Crystal; Space group; Case; observed; Functional; Calculated E_g^dir [eV]
beta-TaNO; P21/c; -; smallest direct gap 2.67 eV (powder, optical); DFT-LDA; 2.047
Cs2Li4AsSb; Pmm2; -; -; TASK; 2.631
Ba3HfSnPbO9; P3m1; -; -; DFT (r2SCAN); 2.222
Cu2CdGeS3Se; Cm; -; -; AM05; 0.316
Al2B2AsP3; Pm; -; -; r2SCAN+SOC; 0.953
Ba3Ca2Bi2O2; P-4m2; on the lattice of Sr3Ca2Bi2O2; -; r2SCAN+D3(BJ); 0.598
pyrochlore Sc2Si2O7; -; -; -; hybrid DFT (HSE06); 5.700
AgH4MoNO4; I-4; -; -; vdW-DF-C09; 3.335
HfTiN2O; I4mm; +0.8% biaxial strain in the (110) plane; -; DFT (r2SCAN); 1.695
MgGeP2; I-42d; -2% biaxial strain in the (100) plane; unstrained MgGeP2 (sphalerite, F-43m): band gap 2.0 eV; mTASK; 2.502
ordered Mg0.2Zn0.8S0.6Se0.4; R3m; +3.6% uniaxial strain along [1-100], other dimensions held; -; GW (G₀W₀@r2SCAN); 2.807
Cd5Se2Te3; R3m; -; -; hybrid DFT (HSE06); 1.036